Simulation summary

At the LDA level, TiSiC2 (space group P3m1) ((0001) biaxial strain, ε = +1.2%) shows a calculated band-gap energy of 1.1 eV. At the LDA level, wurtzite MgO (space group P63mc) (on the lattice of ZnO) shows a calculated band-gap energy of 3.5 eV. As measured, unstrained MgO (Fm-3m) has a band gap of 7.77 eV. At the r2SCAN level, stishovite (SiO2) (space group P42/mnm) shows a calculated band-gap energy of 6.5 eV. In the lab, it shows an optical gap of 8.75 eV (single crystal, 290 K, optical absorption threshold). At the PBEsol level, ZnTaSbO6 (space group F-43m) shows a calculated band-gap energy of 0.0 eV. At the PBEsol level, SiSb2 (space group Pa-3) shows a calculated band-gap energy of 0.0 eV. According to GW (G0W0@LDA), Sn2S3Se (space group P3m1) has a calculated band-gap energy of 0.9 eV. At the revPBE level, cubic CaSiO3 perovskite shows a calculated band-gap energy of 3.0 eV. According to PBEsol, V4FeS8 (space group F-43m) has a calculated band-gap energy of 0.0 eV. According to HSE06@PBE, a 2D form of AgBiCl4 (uniaxial strain of +1% parallel to the shortest primitive vector) has a calculated band-gap energy of 3.1 eV. According to PBEsol, TlSbGe2N4 (space group I-4) (at the lattice parameters of TlYGe2N4) has a calculated band-gap energy of 0.0 eV. According to HSE06, Ge3Si3N8 (space group Pm) has a calculated band-gap energy of 4.9 eV. According to r2SCAN, Cd5MnS5Se (space group P3m1) (at 0.5 GPa) has a calculated band-gap energy of 0.9 eV.